K$_{3}$TaNb$_{2}$O$_{9}$ (P4mm, No. 99) (under +3% shear between [110] and [001]) was studied in DFT-PBEsol, where its shearing stress equals 2.610 GPa.
Within DFT-PBEsol, SrTiO3 (Amm2) (+1.6% uniaxial strain along [100], other dimensions held) (remark: without LO-TO splitting) is found to have a highest Γ-point phonon frequency of 536 1/cm. As measured, unstrained SrTiO3 (cubic perovskite, Pm-3m) has a highest zone-centre phonon of 544 cm⁻¹ (single crystal, 300 K, infrared ellipsometry).
FePI (Pmn2$_{1}$, No. 31) was studied in PBEsol+U, where its compression modulus equals 94 GPa.
RuCoIr (P3m1) was studied in MACE-MPA-0 (machine-learned potential) (remark: not the ground state), where its formation energy from the elements equals 0.10 eV/atom.
Hf$_{2}$Sn$_{2}$S$_{7}$Se (Cm, No. 8) (-1% equibiaxial strain in (001)) was studied in DFT (LDA) (remark: doubtful: the gap is so narrow that the bands may be crossed or inverted), where its calculated bandgap energy equals 0.04 eV.
Within PBE+U, Pb3Fe2Si4O14 (P321) is found to have a cell volume per atom of 12.9 Å³ per atom.
Within PET-OMAD-S+D3(BJ) (machine-learned potential), YPbPI2 (P-6m2, no. 187) (under 2 GPa) is found to have a cell volume per atom of 35.6 Å³ per atom.
Within PW91, GeSn$_{2}$ (P$\bar{3}$m1, No. 164) (1.5 GPa) is found to have a density of states N(E) averaged over approximately E$_{F}$ ± 0.2 eV of 0.089 states/eV per atom.